Calculated properties

GLLB-SC predicts that Ba2HfO4 (space group I4/mmm) has a calculated lowest direct bandgap of 6.534 eV. r²SCAN predicts that W3CrO12 (space group Cm) (at 5 GPa) has a calculated lowest direct bandgap of 1.367 eV. HSE03 gives alpha-PbO2-type SnO2 (space group Pbcn) (-1.5% uniaxial strain along [100]) a calculated lowest direct bandgap of 2.886 eV. Experimentally, SnO2 (Pbcn) has a band gap of 3.74 eV (film, optical transmission). HSE06@PBE predicts that BaPbSn2O6 (space group P4/mmm) has a calculated lowest direct bandgap of 3.597 eV. vdW-DF-cx gives fluorite ThO2 a calculated lowest direct bandgap of 4.514 eV. Measurements on ThO2 (Fm-3m) find a band gap of 6.0 eV (fluorite). GGA-PBEsol gives an ultrathin sheet of BiSbTe3 (+1.5% biaxial strain in its plane) a calculated lowest direct bandgap of 0.976 eV. HSE06@PBE predicts that ordered W0.5Mo0.5O3 (space group Amm2) (-2% biaxial strain in the (001) plane) has a calculated lowest direct bandgap of 3.245 eV. HSE predicts that SiGe (space group P-6m2) (+2% uniaxial strain along [11-20], other dimensions held) (remark: doubtful: the step to a band edge, which was taken from another method's bands, may not hold here) has a calculated lowest direct bandgap of 0.877 eV. HSE predicts that CdHg3Zn2Se6 (space group P3m1) has a calculated lowest direct bandgap of 0.604 eV. HSE predicts that WS3 (space group P4/ncc) has a calculated lowest direct bandgap of 1.520 eV. HSE predicts that MgZnPI (space group P3m1) (+1.6% biaxial strain in the (0001) plane, other dimensions held) has a calculated lowest direct bandgap of 1.667 eV. HSE06@PBE predicts that ordered Mg0.75Zn0.25O (space group Cmmm) (-1.6% uniaxial strain along [010]) has a calculated lowest direct bandgap of 5.082 eV. GGA-PBE predicts that an ultrathin sheet of GeBrI (+0.5% biaxial strain in its plane) has a calculated lowest direct bandgap of 2.745 eV. PW91 gives an ultrathin sheet of ordered InTe0.25S0.75 a calculated lowest direct bandgap of 1.917 eV. B3LYP predicts that ordered Ba0.5Sr0.5Hf0.5Ti0.5O3 (space group Pmm2) (-4.5% biaxial strain in the (001) plane) has a calculated lowest direct bandgap of 4.838 eV. HSE06@PBE predicts that Ga2AlAs3 (space group Imm2) (+1.6% biaxial strain in the (001) plane) has a calculated lowest direct bandgap of 1.362 eV. GGA-PBEsol gives PbSi4C5 (space group I-4) a calculated lowest direct bandgap of 2.317 eV. PW91 predicts that ordered Cd0.75Zn0.25S0.25Se0.75 (space group Pm) (+1.6% biaxial strain in the (001) plane) has a calculated lowest direct bandgap of 0.503 eV. GW (G0W0@PBE) predicts that marcasite-type FeP2 (space group Pnnm) has a calculated lowest direct bandgap of 0.914 eV. PBE0@PBE gives Cs2InBiBrCl5 (space group I4mm) (-0.75% uniaxial strain along [001]) a calculated lowest direct bandgap of 2.504 eV. HSE06@PBE gives W2SSe3 (space group P3m1) (-3.6% biaxial strain in the (0001) plane) a calculated lowest direct bandgap of 2.106 eV. PBE0@PBE predicts that Zr3GeO8 (space group I-42m) has a calculated lowest direct bandgap of 6.872 eV. HSE06@PBE predicts that 1T-SnSe2 (space group P-3m1) (+1.8% shear strain between [1-100] and [0001]) has a calculated lowest direct bandgap of 1.810 eV. In experiments on unstrained SnSe2 (P-3m1), the smallest direct gap is 1.62 eV (optical measurement). HSE03 predicts that B2NP (space group R3m) has a calculated lowest direct bandgap of 2.167 eV. r²SCAN0+D4 predicts that In5P3As2 (space group R3m) has a calculated lowest direct bandgap of 1.492 eV. Experimentally, In5P3As2 (alloy, F-43m) has a band gap of 0.93 eV (film, 4 K, photoluminescence). GW (G0W0@PBE) gives RbCl (space group Fm-3m) (on the lattice of RbBr) a calculated lowest direct bandgap of 7.523 eV. In the lab, unstrained RbCl (rocksalt, Fm-3m) shows a band gap of 8.2 eV (80 K, direct, Γ15(3/2)-Γ1 interband threshold, optical absorption). GGA-PBE predicts that an ultrathin sheet of ordered Bi2Te1.5Se1.5 has a calculated lowest direct bandgap of 1.259 eV. SCAN predicts that SrCaS2 (space group R-3m) has a calculated lowest direct bandgap of 3.500 eV. HSE06@PBE predicts that GaAlO3 (space group Cm) has a calculated lowest direct bandgap of 5.163 eV. In experiments on GaAlO3 (alloy, R-3c), the band gap is 6.45 eV (film, XPS energy-loss onset). HSE06@PBE gives Dion–Jacobson RbLaTa2O7 a calculated lowest direct bandgap of 4.310 eV. GW (G0W0@PBE) gives ZnSiN2 (space group R3m) (-3% biaxial strain in the (0001) plane) a calculated lowest direct bandgap of 2.005 eV. HSEsol gives HfSSe (space group C2/m) a calculated lowest direct bandgap of 1.313 eV.